Simulation summary

In experiments on unstrained ZnSiO3 (C2/c), the volume is 11.05 Å³/atom (diffraction). Within SOGGA, ilmenite-type ZnSiO3 (ε_[0001] = +1.2%, uniaxial) is found to have a volume of 9.1 Å³/atom.